Compound  Symmetry  Case  Method  Result  measured
orthorhombic perovskite scandium orthoaluminate  -  -  PBEsol  a-axis length 5.226 angstrom; lattice parameter b 7.209 angstrom; unit-cell parameter c 4.925 angstrom; crystal density 4.294 g/cm^3; mean nearest-neighbour (NN) spacing 1.926 angstrom; shortest Al–neighbor distance in the first coordination shell 1.885 angstrom  a = 5.232, b = 7.205, c = 4.937 Å (283 K, diffraction, on the paper's own axes), density 4.28 g/cm³ (perovskite)
NbO₁₀Ta₂V  Pm  under 1.5 GPa  r2SCAN  a-axis length 3.907 angstrom; lattice parameter b 3.771 angstrom; unit-cell parameter c 12.68 angstrom; crystal density 5.920 g/cm^3; mean nearest-neighbour (NN) spacing 1.833 angstrom; shortest O–neighbor distance in the first coordination shell 1.602 angstrom  -
Al₂AsIn₂PSb₂  Pmm2  -3% uniaxial strain parallel to [100]  PBE  a-axis length 4.172 angstrom; lattice parameter b 4.380 angstrom; unit-cell parameter c 12.46 angstrom; crystal density 4.616 g/cm^3; mean nearest-neighbour (NN) spacing 2.570 angstrom; shortest In–neighbor distance in the first coordination shell 2.623 angstrom  -
RuCoNi2Si8  P4/mmm  -  PBE  a-axis length 5.524 angstrom; unit-cell parameter c 5.381 angstrom; crystal density 5.077 g/cm^3; mean nearest-neighbour (NN) spacing 2.342 angstrom  -
AlB4N3P2  Cm  -  PBEsol  a-axis length 10.30 angstrom; lattice parameter b 2.739 angstrom; unit-cell parameter c 7.473 angstrom; crystal density 3.327 g/cm^3; mean nearest-neighbour (NN) spacing 1.665 angstrom; conventional unit cell angle β 124.4 °  -
PtSe₄Zr  P-3m1  +0.8% (0001) biaxial strain  PBE+D3(BJ)  a-axis length 3.759 angstrom; unit-cell parameter c 11.02 angstrom; crystal density 7.416 g/cm^3; mean nearest-neighbour (NN) spacing 2.608 angstrom; shortest Pt–neighbor distance in the first coordination shell 2.521 angstrom; d_max from Pt to its first coordination shell 2.521 angstrom  -
thiospinel CuIr₂S₄  -  -  PBE  a-axis length 9.929 angstrom; crystal density 7.820 g/cm^3; mean nearest-neighbour (NN) spacing 2.348 angstrom  a = 9.849 Å (single crystal, 295 K), density 7.84 g/cm³ (cuproiridisite)
Ca₃Co₂O₈Ti  P2₁  -  PBE+U  a-axis length 5.506 angstrom; lattice parameter b 5.445 angstrom; unit-cell parameter c 11.32 angstrom; conventional unit cell angle β 90.20 °  -
CsCu₂Hf₂N₄Rb  I-42m  -  PBE  a-axis length 5.353 angstrom; unit-cell parameter c 13.55 angstrom; crystal density 6.485 g/cm^3; mean nearest-neighbour (NN) spacing 2.296 angstrom; shortest Cu–neighbor distance in the first coordination shell 2.094 angstrom; d_max from Cu to its first coordination shell 2.163 angstrom  -
O₈TiV₂Zr  C222  -0.5% uniaxial strain parallel to [100]  PBEsol  a-axis length 5.329 angstrom; lattice parameter b 9.767 angstrom; unit-cell parameter c 5.377 angstrom; crystal density 4.379 g/cm^3; mean nearest-neighbour (NN) spacing 1.916 angstrom; shortest V–neighbor distance in the first coordination shell 1.908 angstrom  -
KLaO₆Sn₂  P4/mmm  +3% uniaxial strain parallel to [001]  PBEsol  a-axis length 4.018 angstrom; unit-cell parameter c 8.421 angstrom; crystal density 6.245 g/cm^3; mean nearest-neighbour (NN) spacing 2.198 angstrom; shortest La–neighbor distance in the first coordination shell 2.703 angstrom; d_max from La to its first coordination shell 2.841 angstrom  -
CrSi2  P6422  -1.5% biaxial strain in the (0001) plane  PBE  a-axis length 4.347 angstrom; unit-cell parameter c 6.423 angstrom; crystal density 5.126 g/cm^3; mean nearest-neighbour (NN) spacing 2.481 angstrom; shortest Cr–neighbor distance in the first coordination shell 2.483 angstrom; d_max from Cr to its first coordination shell 2.514 angstrom  unstrained CrSi2 (C40, P6222): a = 4.42, c = 6.35 Å, density 4910 kg/m³
MoSeTe  P2₁/m  +1.6% (001) biaxial strain  PBE+D3(BJ)  a-axis length 6.390 angstrom; lattice parameter b 3.337 angstrom; unit-cell parameter c 12.84 angstrom; crystal density 7.448 g/cm^3; mean nearest-neighbour (NN) spacing 2.608 angstrom; shortest Mo–neighbor distance in the first coordination shell 2.501 angstrom  -
C₅GeSi₂  Cm  +2% uniaxial strain parallel to [100]  r2SCAN  a-axis length 10.06 angstrom; lattice parameter b 2.988 angstrom; unit-cell parameter c 5.210 angstrom; crystal density 4.063 g/cm^3; mean nearest-neighbour (NN) spacing 1.752 angstrom; shortest C–neighbor distance in the first coordination shell 1.586 angstrom  -
TaMo3Se8  P-6m2  -1.6% biaxial strain in the (0001) plane  PBE+D3(BJ)  a-axis length 3.264 angstrom; unit-cell parameter c 25.50 angstrom; crystal density 7.766 g/cm^3; mean nearest-neighbour (NN) spacing 2.535 angstrom; shortest Se–neighbor distance in the first coordination shell 2.525 angstrom; d_max from Se to its first coordination shell 2.565 angstrom  -
W2MoO9  Cmmm  +2% biaxial strain in the (001) plane  PBE  a-axis length 7.609 angstrom; lattice parameter b 13.15 angstrom; unit-cell parameter c 3.820 angstrom; crystal density 5.279 g/cm^3; mean nearest-neighbour (NN) spacing 1.928 angstrom; shortest W–neighbor distance in the first coordination shell 1.910 angstrom  -
Ge₂Ni₃Zn₃  Pmm2  -  r2SCAN  a-axis length 4.266 angstrom; lattice parameter b 5.330 angstrom; unit-cell parameter c 4.465 angstrom; crystal density 8.464 g/cm^3; mean nearest-neighbour (NN) spacing 2.493 angstrom; shortest Ni–neighbor distance in the first coordination shell 2.451 angstrom  -
CdCe₂HgO₆  R32  -  PBEsol  a-axis length 5.833 angstrom; unit-cell parameter c 15.36 angstrom; crystal density 7.587 g/cm^3; mean nearest-neighbour (NN) spacing 2.178 angstrom; shortest O–neighbor distance in the first coordination shell 2.142 angstrom; d_max from O to its first coordination shell 2.252 angstrom  -
ordered PtSi₀.₂₅Ge₀.₇₅  Pm  -  PBEsol  a-axis length 5.708 angstrom; lattice parameter b 3.670 angstrom; unit-cell parameter c 6.058 angstrom; crystal density 13.43 g/cm^3; mean nearest-neighbour (NN) spacing 2.465 angstrom; conventional unit cell angle β 90.16 °  -
Al₂Fe₂NdY  Amm2  -  PBE  a-axis length 8.688 angstrom; lattice parameter b 5.461 angstrom; unit-cell parameter c 9.512 angstrom  -
ordered PbS₀.₅Se₀.₅  R-3m  -  PBE  a-axis length 4.321 angstrom; unit-cell parameter c 21.17 angstrom; crystal density 7.644 g/cm^3; mean nearest-neighbour (NN) spacing 3.037 angstrom; shortest Se–neighbor distance in the first coordination shell 3.095 angstrom; d_max from Se to its first coordination shell 3.095 angstrom  -
orthorhombic CoMnSi  -  -  PBE  a-axis length 5.717 angstrom; lattice parameter b 3.650 angstrom; unit-cell parameter c 6.858 angstrom; crystal density 6.589 g/cm^3; mean nearest-neighbour (NN) spacing 2.342 angstrom; shortest Mn–neighbor distance in the first coordination shell 2.509 angstrom  a = 5.863, b = 3.689, c = 6.859 Å (polycrystal, 295 K, X-ray diffraction, on the paper's own axes)
AsGaIn₂Li₄  R-3m  +1.6% uniaxial strain parallel to [11-20]  PBEsol  a-axis length 4.580 angstrom; unit-cell parameter c 22.64 angstrom; crystal density 4.814 g/cm^3; mean nearest-neighbour (NN) spacing 2.725 angstrom; shortest As–neighbor distance in the first coordination shell 2.659 angstrom; d_max from As to its first coordination shell 2.792 angstrom  -
BPO4  P3121  at 15 GPa  PBEsol  a-axis length 4.262 angstrom; unit-cell parameter c 9.714 angstrom; crystal density 3.449 g/cm^3; mean nearest-neighbour (NN) spacing 1.460 angstrom; shortest interatomic distance involving B 1.442 angstrom  BPO4 (low-quartz, P3121): a = 4.47, c = 9.93 Å (prepared under high pressure); BPO4 (quartz type, P3121) at ambient pressure: density 3.069 g/cm³ (X-ray density)